DFT results

We ran WC on ordered CaAuP0.5Sb0.5 (P3m1, No. 156) and found that its min. optical phonon freq. at Γ (imag. as negative) is 54.83 1/cm.
When NbRhNi4 (F-43m, No. 216) is calculated with HSE06, the volume is 11.9 A^3/atom.
We ran HSE06 on ordered Ga0.25Al0.75Sb (P-4m2, No. 115) and found that its calculated band gap is 1.44 eV.
We ran r2SCAN on TaRuPt4 (F-43m, No. 216) and found that its calculated band gap is 0.00 eV.
When In6PSb4As (C2) is calculated with LDA (remark: doubtful: it includes the strain energy of another functional's geometry), the E_f is -0.12 eV/atom.
We ran PBEsol on Zn3Te2O (Cmc21, No. 36) (remark: doubtful) and found that its static dielectric constant κ is 14.3.
When Au5Ag (Cmmm) is calculated with r2SCAN, the longest Ag bond length in the first coordination shell is 2.921 angstrom.
When SrMgAu2Sn (I-4m2, No. 119) is calculated with SevenNet-0 (machine-learned potential), the elastic tensor component C44 is 13.28 GPa, the isotropic Poisson ratio (VRH) is 0.397, the longitudinal wave velocity of the polycrystalline aggregate is 2.983 km/s, the isotropic aggregate VS is 1.234 km/s and the Debye temperature from elastic wave velocities is 142.4 K.
When YFe2P2 (I4/mmm) (on the lattice of YRu2P2) is calculated with PBEsol+DMFT, the maximum long-time d-shell magnetic moment in the paramagnetic phase is 0.514 μB, the maximum short-time (τ = 0) d-shell moment is 1.784 μB and the mass enhancement m*/m is 1.595.
When ordered Ba2Si0.5Ge0.5O2Se2 (Pm, No. 6) is calculated with MACE-MPA-0 (machine-learned potential), the volume is 24.4 A^3/atom.
When CrCu5 (Cmmm, No. 65) is calculated with r2SCAN, the crystallographic density Dx is 8.458 g/cc, the average nearest-neighbor distance is 2.536 angstrom, the cell parameter a is 3.693 angstrom, the lattice constant b is 10.83 angstrom, the unit cell dimension c is 3.631 angstrom and the avg. NN distance at the Cu site (12 neighbors) is 2.574 angstrom.
When SrMgC2O6 (R-3, No. 148) is calculated with HISS+SOC, the calculated band gap is 8.11 eV.
When Ca3AuAl3Ge2 (P-62m, No. 189) is calculated with PET-OMat-S (machine-learned potential), the min. optical phonon freq. at Γ (imag. as negative) is 89.73 1/cm.
We ran PBEsol on ZnPbAs2 (R3m) and found that its bulk modulus B is 53 GPa.
We ran HISS on LaPt2CuSi2 (P-3m1, No. 164) and found that its DOS near EF (about ±0.2 eV) is 0.368 states/eV per atom.
When Pb5ZnS3Se3 (R3, No. 146) is calculated with r²SCAN+rVV10+SOC, the volume is 31.8 A^3/atom.
We ran r²SCAN+SOC on TaRh2Ni (P4/mmm) and found that its calculated band gap is 0.00 eV.
When ordered SrS0.25Se0.75 (Pmmm, No. 47) is calculated with HSE06, the calculated band gap is 3.15 eV.
When Ca2AuN (R-3m, No. 166) is calculated with PBEsol+D3(BJ), the volume is 18.7 A^3/atom. Experimentally, Ca2AuN (Cmcm) has a volume of 19.89 Å³/atom (diffraction).
When AgMgZn4 (P-6, No. 174) is calculated with HSE06, the isotropic aggregate VS is 2.294 km/s and the Debye temperature from elastic wave velocities is 300.6 K.
When ordered Mg0.5Zn0.5BeS2 (P-42m, No. 111) (+2% biaxial strain in the (001) plane) is calculated with WC, the calculated direct band gap is 3.094 eV.
We ran HSE06 on magnesium dititanate (Cmcm, No. 63) (on the lattice of MgCr2O5) and found that its calculated direct band gap is 4.534 eV. Experiment gives unstrained MgTi2O5 (Cmcm) a band gap of 3.6 eV (298 K).
We ran HSE06 on AgCu2PS4 (Pmn21, No. 31) (+1.6% biaxial strain in the (001) plane, other dimensions held) and found that its calculated band gap is 2.31 eV.
When SbScO3 (R3m, No. 160) is calculated with SOGGA11, the Debye temperature from elastic wave velocities is 239.1 K.